Computed values

| Compound | Symmetry | Theory | Volume [Å³/atom] | measured |
|---|---|---|---|---|
| BiF6H3 | Pm-3 | DFT-HSE06 | 10 | - |
| LuAlB4 | Cmmm | DFT-r2SCAN | 10 | volume 9.88 Å³/atom (298 K, diffraction) |
| LiAgHgI4 | P222 | DFT-r2SCAN | 38 | - |
| Ag2ZnZr | Fm-3m | DFT-r2SCAN | 18 | - |
| O6Pb2SbY | Fm-3m | DFT-r2SCAN | 14 | O6Pb2SbY (C2/c): volume 14.33 Å³/atom (300 K, diffraction) |
| BaHg5Mg4 | R-3m | r²SCAN+rVV10 | 24 | - |
| AlLa2O6Rh | R-3 | DFT-r2SCAN | 12 | - |
| TiAu2Zn | Fm-3m | DFT-r2SCAN | 16 | - |
| rock-salt SeTh | - | r²SCAN+rVV10 | 26 | volume 25.35 Å³/atom (diffraction) |
| NNaO3 | P-62c | DFT-r2SCAN | 13 | NNaO3 (R-3c): volume 12.48 Å³/atom (293 K, diffraction) |
| AgK2NbO4 | Amm2 | DFT-r2SCAN | 16 | - |
| Ca7F12 | P-1 | r²SCAN+rVV10 | 15 | - |
| RbAgTe | Pmma | HSE06+D3 | 34 | - |
| NiPtTa | I4mm | DFT-r2SCAN | 15 | - |
| GaAlBiSb | R3m | r²SCAN+rVV10 | 30 | - |
| I2O2W | C2/c | DFT-r2SCAN | 25 | - |
| OSiSr3 | R-3c | DFT-HSE06 | 26 | OSiSr3 (Pnma): volume 25.54 Å³/atom (diffraction) |
| H2KNa | I41/amd | r²SCAN+rVV10 | 18 | - |
| PbSnTe4 | P3m1 | r²SCAN+rVV10 | 32 | - |
| tetragonal O3SnSr | - | DFT-r2SCAN | 13 | O3SnSr (Pnma): volume 13.07 Å³/atom (diffraction) |
| F6Hf5O7 | Pmma | DFT-HSE06 | 14 | - |
| Ge3Ir2Te3 | R-3 | r²SCAN+D4 | 23 | - |
| COTi3 | R3m | DFT-r2SCAN | 11 | - |
| TbOBr | R-3m | r²SCAN+rVV10 | 21 | - |
| Ba2NH | R-3m | r²SCANh | 24 | volume 23.97 Å³/atom (293 K, diffraction) |
| GeKTe | Cmcm | DFT-r2SCAN | 37 | - |
| AgBaCl6La | P3 | r²SCAN+rVV10 | 25 | - |
| RbAu2 | Fd-3m | DFT-r2SCAN | 24 | - |
| Mg2Pt | P4/nmm | DFT-r2SCAN | 18 | - |
| F3Ga | R-3c | DFT-r2SCAN | 12 | volume 11.77 Å³/atom (293 K, diffraction) |
| NOTa | I41md | HSE06+D3 | 13 | NOTa (P21/c): volume 10.66 Å³/atom (diffraction) |
| BePdSi | F-43m | DFT-r2SCAN | 14 | - |